Experimentally, KMnF3 (Pm-3m) has a = 4.19 Å (perovskite, cubic or pseudocubic perovskite cell). r2SCAN+rVV10 predicts that cubic perovskite KMnF3 (Pm-3m, cubic) has a lattice constant a of 4.167 Å. In experiments on InI (Cmcm), a = 4.75, b = 12.76, c = 4.91 Å (diffraction, on the paper's own axes). vdW-DF3-opt2 predicts that InI (Cmcm, orthorhombic) has a lattice constant a of 4.775 Å, a lattice constant b of 12.719 Å and a lattice constant c of 4.805 Å. As measured, NaB15 (Imma) has a = 5.847, b = 10.298, c = 8.415 Å (diffraction, on the paper's own axes). r2SCANh predicts that NaB15 (Imma, orthorhombic) has a lattice constant a of 5.831 Å, a lattice constant b of 10.249 Å and a lattice constant c of 8.413 Å. When HfAl2 (P63/mmc) is measured, a = 5.241, c = 8.674 Å (powder X-ray diffraction). r2SCANh predicts that C14 HfAl2 (P63/mmc) has a lattice constant a of 5.234 Å and a lattice constant c of 8.634 Å.